Simulation summary

## BaZnOS (barium zinc oxysulfide) (Cmcm)
DSH results
calculated band-gap energy: 4.12 eV
expt.: band gap = 3.9 eV (powder, diffuse reflectance)

## Zr2CoNi (P21/m), +1% biaxial strain in the (001) plane
HISS results
calculated band-gap energy: 0.00 eV

## Ba2Ga2O5 (C2/m)
HSE results
calculated band-gap energy: 4.53 eV

## Li6SbAs (P4/mmm)
M08-SO results
calculated band-gap energy: 3.65 eV